Calculated properties

TPSS predicts that triclinic ordered Si0.375Ge0.625O2 (P1) has a V/N of 13 Å^3/atom. In experiments on GeS (Pnma), the volume is 20.48 Å³/atom (diffraction). rSCAN gives rock-salt GeS a V/N of 19 Å^3/atom. PET-OMAD-S (machine-learned potential) predicts that tetragonal CdAs2 (I4122) ((100) biaxial strain, ε = +1.6%) has a V/N of 25 Å^3/atom. HSE gives rhombohedral MgAl10O16 (R3m) a V/N of 9 Å^3/atom. Experimentally, C5FeO5 (C2/c) at ambient pressure has a volume of 16.01 Å³/atom (diffraction). r2SCAN+rVV10 predicts that monoclinic C5FeO5 (C2/c) (3 GPa) has a V/N of 13 Å^3/atom. HSEsol gives tetragonal IrCu4Al5 (P4/mmm) a V/N of 13 Å^3/atom. Measurements on C10H9BrClNO2 (P21) at ambient pressure find a volume of 10.69 Å³/atom (110 K, diffraction). HSE06+D3 predicts that C10H9BrClNO2 (P21) (at 4 GPa) has a V/N of 9 Å^3/atom. When TiO2 (I41/amd) is measured, the volume is 11.35 Å³/atom (298 K, diffraction). r²SCAN gives anatase TiO2 (I41/amd) a V/N of 11 Å^3/atom. HISS+SOC gives rhombohedral PtIn2GeO6 (R3) (+2.4% [0001] uniaxial strain) a V/N of 12 Å^3/atom. HISS+SOC predicts that GaSiGe2C3N (Pm) has a V/N of 11 Å^3/atom. r2SCAN+D3(BJ) predicts that C2H6N10S2 (P-1) (at 1.5 GPa) has a V/N of 10 Å^3/atom. r²SCAN gives orthorhombic Y2Pt (Pnma) ((100) biaxial strain, ε = +2%) a V/N of 26 Å^3/atom. SevenNet-0 (machine-learned potential) gives orthorhombic ScTaO4 (Cmmm) a V/N of 12 Å^3/atom. revTPSS gives tetragonal ordered AlZrTe0.5Se0.5 (P4mm) a V/N of 21 Å^3/atom. r²SCAN gives TaZnAl2 (I-4m2) a V/N of 15 Å^3/atom. Experimentally, C2H10N2O5 (P21212) has a volume of 8.12 Å³/atom (diffraction). SevenNet-0+D3(BJ) (machine-learned potential) predicts that C2H10N2O5 (P21212) has a V/N of 8 Å^3/atom. GGA-PBEsol predicts that tetragonal Pb4Hf3O10 (I4/mmm) has a V/N of 14 Å^3/atom. r²SCAN predicts that cubic Ti6In2O (Fm-3m) has a V/N of 16 Å^3/atom. rVV10 gives VSnSe2Te2 (P2/m) (remark: not the ground state) a V/N of 27 Å^3/atom. r²SCAN predicts that ZrTaNi2Ge4 (P4mm) has a V/N of 15 Å^3/atom. r²SCAN gives rhombohedral Hg4SnSe5 (R-3m) a V/N of 24 Å^3/atom. PBEsol+D3 gives orthorhombic H5NCl2 (Imm2) a V/N of 12 Å^3/atom. PET-MAD-S 1.6 (machine-learned potential) gives tetragonal MgCu2WN4 (I-42m) (-3% [100] uniaxial strain) a V/N of 12 Å^3/atom. In experiments on unstrained CdTe (F-43m), the volume is 34.01 Å³/atom (diffraction). MACE-MPA-0 (machine-learned potential) gives rock-salt CdTe (Fm-3m) (-1.5% biaxial strain in the (110) plane) a V/N of 29 Å^3/atom.